First-principles data

DFT (r2SCAN) gives Mg2Sb2O7 in C2/m, monoclinic a lattice parameter along the a axis of 6.417 angstrom, a unit-cell edge length b of 9.123 angstrom, a c of 5.201 angstrom, a crystal density of 4.475 g/cc, a mean nearest-neighbor separation of 1.911 angstrom and a β (conventional cell) of 99.98 °.
DFT (r2SCAN) gives CoAs2 in P21/c a lattice parameter along the a axis of 5.887 angstrom, a unit-cell edge length b of 5.847 angstrom, a c of 5.937 angstrom, a crystal density of 7.536 g/cc, a mean nearest-neighbor separation of 2.327 angstrom and a β (conventional cell) of 115.8 °. Measurements on it find a = 5.911, b = 5.868, c = 5.959 Å (powder, on the paper's own axes) and a density of 7.479 g/cm³ (monoclinic, 300 K).
hybrid DFT (HSE06) predicts that BaLi2S2 in I4/mmm, tetragonal has a lattice parameter along the a axis of 3.954 angstrom, a c of 12.86 angstrom, a crystal density of 3.556 g/cc and a mean nearest-neighbor separation of 2.611 angstrom.
DFT (r2SCAN) gives ordered GaP0.25As0.5Sb0.25 in I-4, tetragonal a lattice parameter along the a axis of 5.730 angstrom, a c of 11.45 angstrom, a crystal density of 5.139 g/cc and a mean nearest-neighbor separation of 2.440 angstrom.